Al4Ga3InN8 (space group No. 156), at p = 6 GPa by HSE06 → unit cell dimension a 3.150 Å, unit-cell parameter c 20.53 Å, mass per unit volume 5.119 g/cm3, mean NN distance 1.898 Å, shortest bond length from N to its first coordination sphere 1.850 Å, d_max from N to its first coordination shell 2.039 Å
C28H24N2O4S4 (space group P-1) by r2SCAN+D3(BJ) → unit cell dimension a 4.727 Å, lattice parameter b 11.03 Å, unit-cell parameter c 12.61 Å, mass per unit volume 1.546 g/cm3, mean NN distance 1.202 Å, shortest bond length from C to its first coordination sphere 1.079 Å
CsCl-type RuV by r2SCAN → unit cell dimension a 2.986 Å, mass per unit volume 9.479 g/cm3, mean NN distance 2.586 Å, shortest bond length from Ru to its first coordination sphere 2.586 Å, d_max from Ru to its first coordination shell 2.586 Å [experiment: a = 3 Å (diffraction)]
C9H8BrNO2 (space group No. 2), at p = 2 GPa by HSE06+D3 → unit cell dimension a 6.652 Å, lattice parameter b 6.674 Å, unit-cell parameter c 9.484 Å, mass per unit volume 2.043 g/cm3, mean NN distance 1.182 Å, shortest bond length from H to its first coordination sphere 1.076 Å [experiment: C9H8BrNO2 (P-1): a = 6.979, b = 7.412, c = 9.766 Å (single crystal, 296 K, single-crystal X-ray diffraction, on the paper's own axes)]